{"formula": "TaCo3B2", "sg": "P6/mmm", "xc": "HSE12s", "V/N [Å3/atom]": 9}
{"formula": "SrCu2Se4", "sg": "I41/a", "case": "(001) plane strained biaxially by +1.2%", "xc": "HSE06", "calculated E_gap [eV]": 0.0}
{"formula": "Hf2TiSe6", "sg": "R-3", "xc": "HSE06+D3", "density ρ [g/cm3]": 6.640, "avg. NN distance rNN [Å]": 2.585, "lattice constant a [Å]": 6.359, "c-axis length [Å]": 18.83, "avg. NN distance at the Ti site (6 neighbors) [Å]": 2.567}
{"formula": "Cr3MnSe8", "sg": "R-3m", "xc": "OFR2", "calculated E_gap [eV]": 0.0}
{"formula": "Sn3Ge3Se5Te", "sg": "P4mm", "xc": "HSE06", "lattice constant a [Å]": 4.171, "c-axis length [Å]": 17.93, "density ρ [g/cm3]": 5.837, "avg. NN distance rNN [Å]": 2.725, "shortest center-to-vertex distance in the Te coordination polyhedron [Å]": 2.823, "largest Te–ligand distance in the first coordination shell [Å]": 3.276}
{"formula": "C2H4N2Se2", "sg": "P21/c", "xc": "r²SCAN+D3(BJ)", "average first-shell bond length around the Se site [Å]": 1.802}
{"formula": "mercuric selenide", "sg": "P3221", "case": "+2.4% [1-100] uniaxial strain, lateral dimensions fixed", "xc": "HSE06", "calculated E_gap [eV]": 2.1, "measured": "unstrained HgSe (F-43m): band gap = 0.0 eV (zero-gap material)"}
{"formula": "ferric arsenate", "sg": "C2", "xc": "mBEEF", "maximum spin magnetic moment on a single atom [μ_B]": 4.069, "measured": "FeAsO4 (P21/c): ordered moment = 4.01 μB (for Fe, 4.2 K, time-of-flight neutron powder diffraction)"}
{"formula": "Mg2SiGeP2As2", "sg": "C2", "case": "C2 order with 50% unlike pairs", "xc": "MS1", "remark": "doubtful: it includes the strain energy of another functional's geometry", "formation enthalpy [eV/atom]": -0.4}
{"formula": "ZnTl3AsSe4", "sg": "P1", "xc": "HSE06", "calculated E_gap [eV]": 0.7}
{"formula": "Pb2BO3Br", "sg": "P321", "xc": "AM05", "lowest optical phonon frequency at Γ (imaginary shown as negative) [cm⁻¹]": 53.95}
{"formula": "TaWMo2Co12", "sg": "P-6m2", "case": "(0001) plane strained biaxially by +2%", "xc": "r²SCAN", "out-of-plane strain normal to (0001) [%]": -1.273}
{"formula": "Sn3Sb2Se3Te3", "sg": "C2/m", "xc": "OFR2", "DOS near EF (about ±0.4 eV) [states/eV per atom]": 0.340}
{"formula": "Sc2IrNi2Pt", "sg": "C2/c", "xc": "vdW-DF2", "DOS near EF (about ±0.4 eV) [states/eV per atom]": 0.862}
{"formula": "Na2Li4UO6", "sg": "P-3m1", "xc": "GGA-PBEsol", "remark": "without LO-TO splitting", "highest phonon wavenumber at q = 0 (without LO–TO splitting) [cm⁻¹]": 742}
{"formula": "Co6BSnPb", "sg": "P4/nmm", "xc": "GGA-PBEsol", "DOS near EF (about ±0.4 eV) [states/eV per atom]": 1.284, "spin polarization around the Fermi energy [%]": -23.07, "maximum spin magnetic moment on a single atom [μ_B]": 0.414, "total energy with respect to the F-43m-ordered phase [meV/atom]": -4.259}
{"formula": "vanadium dioxide", "sg": "C2/m", "xc": "MACE-MPA-0 (machine-learned potential)", "bulk modulus B0 [GPa]": 150, "measured": "VO2 (monoclinic M1, P21/c): bulk modulus = 194 GPa (single crystal, 300 K, single-crystal XRD equation of state)"}
{"formula": "ordered In0.5Al0.5P0.5As0.5", "sg": "P3m1", "case": "using the InAlPSb cell parameters", "xc": "HSE06", "calculated direct band gap [eV]": 0.832}
{"formula": "Y3TaO7", "sg": "Cmcm", "case": "+2.25% [001]/[100] shear strain", "xc": "HSE06", "calculated E_gap [eV]": 5.1}
{"formula": "RbCdInI4Br2", "sg": "C2", "case": "(001) plane strained biaxially by +1.5%", "xc": "HSE06", "calculated E_gap [eV]": 2.9}
{"formula": "Y2Ni2CGe2", "sg": "C2/m", "case": "at 8 gigapascals", "xc": "PET-MAD-S 1.6 (machine-learned potential)", "V/N [Å3/atom]": 15}
{"formula": "BiCl5", "sg": "P63/mmc", "xc": "r²SCAN+D3(BJ)", "V/N [Å3/atom]": 32}
{"formula": "Cd2ZnS2Se", "sg": "Cmc21", "xc": "r²SCAN", "electron effective mass m* [m₀]": 0.14}
{"formula": "Zr2CrAu", "sg": "P4/mmm", "case": "on the lattice of Zr2MoAu", "xc": "HSE06", "calculated E_gap [eV]": 0.0}